Computed values

compound, space group, case, expt., functional, remark, result
Pb3ZrTi2O9, Pmm2, -, -, DFT-PBEsol, -, volume 13.3 Å³/atom
monoclinic AlN₈ScY₆, C2/m, -, -, DFT (LDA), -, formation energy -2.02 eV/atom
orthorhombic sodium peroxide, Immm, -3.6% (010) biaxial strain, -, GW (G₀W₀@PBE), -, computed band gap 4.99 eV
HfZrW2S8, C2/m, -, -, r2SCAN+rVV10, -, density of states within about 0.4 eV of the Fermi level 0.465 states/eV per atom
hexagonal hafnium orthosilicate, P-6m2, "(10-10) plane strained biaxially by +2%, remaining dimensions unchanged", "unstrained HfSiO4 (I41/amd): highest zone-centre phonon 1022 cm⁻¹ (powder, Raman spectroscopy)", DFT-PBEsol, without LO-TO splitting, highest zone-center phonon 1093 cm-1
hexagonal Fe₃GeZr₂, P6₃/mmc, moments aligned ferromagnetically, -, DFT-PBE, -, volume 14.8 Å³/atom
CuZnO2, P3m1, -, -, DFT-r2SCAN, -, formation energy -1.04 eV/atom
rhombohedral MoRe, R-3m, -, -, SevenNet-l3i5 (machine-learned potential), -, formation energy 0.11 eV/atom
Mg2SnSiAs4, I-4, -3% biaxial strain in the (110) plane, -, DFT-HSE06, -, computed band gap 1.81 eV
orthorhombic Ge₃O₈Si, Immm, -, -, GW (G₀W₀@PBE), -, computed band gap 4.57 eV
orthorhombic GeSnTe₂, Pmn2₁, at p = 2 GPa, -, rev-vdW-DF2, -, lattice constant a 4.248 Å; lattice constant b 11.71 Å; lattice constant c 4.521 Å; density 6.594 g/cm³; mean distance to the nearest neighbour 2.877 Å; shortest distance from Ge to its first shell of neighbours 2.771 Å
orthorhombic C₃Nb₃NiRu₂, Pmma, -, -, DFT-PBE, -, volume 11.7 Å³/atom
orthorhombic O₆Sr₂TiZr, Amm2, -, -, TPSS, doubtful, volume 13.3 Å³/atom
cubic CuNb₃, Pm-3m, in the unit cell of Zr₃Cu, -, DFT-r2SCAN, -, density of states within about 0.2 eV of the Fermi level 1.539 states/eV per atom; mean Fermi velocity 3.028 10⁵ m/s
monoclinic Nb₂ReTi, P2/m, -1.2% (001) biaxial strain, -, DFT-PBEsol, -, lowest optical phonon at the zone centre (negative if imaginary) 150.7 cm⁻¹
CaCdSn, P-62m, -, "a = 7.632, c = 4.7 Å", DFT-PBEsol, -, density 5.852 g/cm³; mean distance to the nearest neighbour 3.016 Å; lattice constant a 7.576 Å; lattice constant c 4.644 Å; mean distance from the Sn site to its 9 nearest neighbours 3.107 Å
tetragonal Al₈CuNiW₂, P4/mmm, -, -, SevenNet-l3i5 (machine-learned potential), -, formation energy -0.16 eV/atom
rhombohedral BrO₃Rb, R3m, -, -, DFT-PBEsol, -, hole mass (harmonic mean over directions) 1.881 m_e
moschelite (mercury(I) iodide), I4/mmm, -, "band gap 2.37 eV (at 300 K, by optical absorption, on a single crystal)", GW (G₀W₀@PBE), -, computed band gap 2.36 eV
tetragonal AlAuCl₆Na₂, P4/mmm, in the unit cell of Na₂TlAlCl₆, -, DFT-PBE, -, density of states within about 0.2 eV of the Fermi level 0.068 states/eV per atom
monoclinic HfSi₂Ti, P2₁/m, -, -, PBEsol+D3(BJ), -, density of states at the Fermi level 0.229 states/eV per atom
tetragonal NiW, P4/mmm, "(001) plane strained biaxially by +1.6%, remaining dimensions unchanged", -, DFT (LDA), -, lowest optical phonon at the zone centre (negative if imaginary) 171.5 cm⁻¹
orthorhombic NbO₁₀Ta₃, Amm2, -, -, DFT-r2SCAN, -, electron effective mass 0.91 m_e
tetragonal Co₃Fe₂Ni₃, P-4m2, -2% (001) biaxial strain, -, MEAM (force field), -, "energy relative to the unstrained cell 8.064 meV/atom; mean in-plane stress, positive in tension -5.939 GPa"
tetragonal BST50, P4/mmm, -, "Ba0.5Sr0.5TiO3 (alloy, Pm-3m): optical gap 3.96 eV (film)", GW (G₀W₀@PBEsol), -, computed band gap 3.18 eV
orthorhombic AuInN₂Sr₄, Amm2, +2.4% [100] uniaxial strain, -, DFT-PBE, -, volume 25.6 Å³/atom
ruthenium metal, -, -, -, PW91, without LO-TO splitting, highest zone-center phonon 251 cm-1
Ge7Sn, Cm, -, -, DFT-PBEsol, -, volume 24.2 Å³/atom
rhombohedral InO₃Sc, R3c, +0.75% (10-10) biaxial strain, -, TPSS, -, computed smallest direct gap 2.947 eV
C49 titanium disilicide, -, -3% [010] uniaxial strain, -, DFT-PBEsol, -, density of states within about 0.2 eV of the Fermi level 0.272 states/eV per atom
rhombohedral Mg₂S₆SnZr, R3, -, -, DFT-PBE, -, formation energy -1.10 eV/atom
cubic Ge₄Si₃Sn, P-43m, -, -, GFN1-xTB (tight binding), -, volume 24.1 Å³/atom